Computed values

When a (010)-oriented surface of monoclinic W2MoN3 [#8] (4.3 Å slab) is calculated with GGA-PBE, the work function φ is 4.30 eV.

When Se substituting for P in BaPtP [P213] (1 in 8) is calculated with GGA-PBE, the energy of substitution is 0.06 eV.

When a neutral O-site vacancy (site 1 of 2) in tetragonal SrPbGe2O6 [#123] (supercell of 30 atoms) is calculated with GGA-PBEsol, the average nearest-neighbor outward relaxation at the defect site is -0.004 angstrom and the max. displacement of host atoms is 0.235 angstrom.

We ran PET-OMat-S (machine-learned potential) on a (100)-oriented surface of orthorhombic CdHgZnTe3 [#44] (9.0 Å slab) and found that its surface energy is 0.16 J/m².

When orthorhombic PtSi [Pnma] is calculated with GGA-PBE, the formation enthalpy is -0.64 eV per atom. As measured, PtSi (Pnma) has a formation enthalpy of -120 kJ/mol (298.15 K).

When a 2D slab of rhombohedral Hg2PBr [#160] (2 ML) is calculated with PBE+D3(BJ), the D(E) averaged from about 0.2 eV below to about 0.2 eV above E_F is 0.119 states/eV per atom.

When In4Se3S [Pm] is calculated with optB86b-vdW (remark: doubtful: it includes the strain energy of another functional's geometry), the mixing enthalpy with respect to Pnnm InS and Pnnm InSe is 4.492 meV atom⁻¹.

When orthorhombic Ta2NbWO8 [#44] is calculated with GGA-PBEsol, the D(E) averaged from about 0.4 eV below to about 0.4 eV above E_F is 0.395 states/eV per atom.